DFT results

crystal & space group & method & theoretical smallest direct gap [eV] & experiment \\
\hline
hexagonal La2O3 & - & DD-RSH-CAM & 6.485 & La2O3 (C-form, Ia-3): optical gap = 5.6 eV (film, onset of strong absorption, UV absorption edge) \\
MgTa2O6 & C2/m & HSE06 & 6.189 & MgTa2O6 (P42/mnm): band gap = 4.28 eV (absorption edge in optical transmission) \\